crystal, symmetry, system, experiment, theory, result
ZrMn6Sn4As2, P6/mmm, -, -, r²SCAN, enthalpy of formation -0.22 eV atom⁻¹
LuRh3Tl2, P-3m1, -, -, r²SCAN, volume 17.7 Å3/atom
Rb2Sn(CO3)2, "R-3m, No. 166", -, -, "G0W0 from r2SCAN, before the exciton", "theoretical QP gap E_g (G₀W₀, no e–h interaction) 5.09 eV"
sodium scandium oxide NaScO2, "Fd-3m, No. 227", -, -, HSE06, enthalpy of formation -2.95 eV atom⁻¹
Tc3Ge3As4, Im-3m, -, -, r2SCAN+rVV10, magnetization M 0.00 μB per atom
C14 TiCr2, "P63/mmc, No. 194", -, bulk modulus = 159 GPa (C14), r²SCAN, bulk modulus B_0 211 GPa
Gd4BiO4Br, "C2/m, No. 12", -, -, r2SCAN+rVV10, volume 19.7 Å3/atom
Sn2ClF7, "P4mm, No. 99", -, -, r²SCAN, high-frequency dielectric constant ε_∞ 2.38
cesium iron molybdenum oxide Cs6FeMo2O10, "P1, No. 1", -, -, r²SCAN, enthalpy of formation -2.04 eV atom⁻¹
ThAsN, P4/nmm, no spin, -, r2SCAN+rVV10, volume 20.9 Å3/atom
Ba2AuCl2F3, "Cmme, No. 67", -, -, HSE06, theoretical min. direct gap 3.50 eV
L12 NbCo3, Pm-3m, no spin, NbCo3 (phase not stated): formation enthalpy = -14.1 kcal/mol (298 K), r²SCAN, enthalpy of formation 0.02 eV atom⁻¹
Zr-Cu-Zn compound Zr2CuZn3, "P6/mmm, No. 191", -, -, PBE, volume 16.9 Å3/atom
manganese titanium oxide Mn3Ti5O12, "P1, No. 1", -, -, r2SCAN+U, volume 10.8 Å3/atom
AgInTe2, I-42d, -, band gap = 0.96 eV, r2SCAN with spin-orbit coupling, r²SCAN band gap including spin–orbit coupling 0.40 eV
CrBO3, "R-3c, No. 167", "double counting: following, kelvin: 600", -, PBEsol+DMFT at 600 K, "minimum of the magnetic-ion character at the VBM and at the CBM (DMFT, 0 if gapless or if the gap is set by a wide band) 84 %; average long-lived magnetic moment of the Cr atoms from DMFT 3.0 μ_B"
NaMnV2S6, C2/m, -, -, r²SCAN, largest site-resolved magnetic moment 2.65 μ_B; magnetization 0.00 T; energy advantage of parallel spin alignment over the best alternative arrangement -4 meV per magnetic atom
Ti-Zn-Ga compound Ti3ZnGa6, "Cmmm, No. 65", -, -, r²SCAN, theoretical bandgap energy 0.00 eV
La2FeO2S2, "Pccm, No. 49", "double counting: following, kelvin: 600", -, PBEsol+DMFT at 600 K, relative spectral weight of the magnetic ions at the poorer edge of that gap 61 %
potassium copper telluride KCuTe, "P63/mmc, No. 194", -, -, r²SCAN, enthalpy of formation -0.71 eV atom⁻¹
cesium chromium fluoride CsCr2F6, "Imma, No. 74", -, -, PBE+U, enthalpy of formation -3.05 eV atom⁻¹
calcium gold nitride Ca2AuN, "Cmcm, No. 63", -, -, PBE, magnetization M 0.00 μB per atom
Mg7Sn2Te3, R3m, -, -, r²SCAN, density 3.62 g cm⁻³; decomposition energy (negative if stable) 47 meV per atom; atomization energy per atom 2.72 eV atom⁻¹
potassium copper titanium sulfide KCuTiS3, "Cmcm, No. 63", -, -, PBE, enthalpy of formation -1.11 eV atom⁻¹